Computed values

Al1 As2 Ga1 in P3m1, #156
functional: GGA-PBEsol
volume: 23 Å³/atom

Al3 In1 P4 in P4̄3m, #215
functional: PET-OMat-S (machine-learned potential)
volume: 22 Å³/atom

Fe3 Mn1 in Pm3̄m, #221
functional: GGA-PBEsol
remark: doubtful
volume: 10 Å³/atom

rhombohedral BN
functional: vdW-DF2
volume: 10 Å³/atom
lab value: BN (F-43m): volume = 5.91 Å³/atom (diffraction)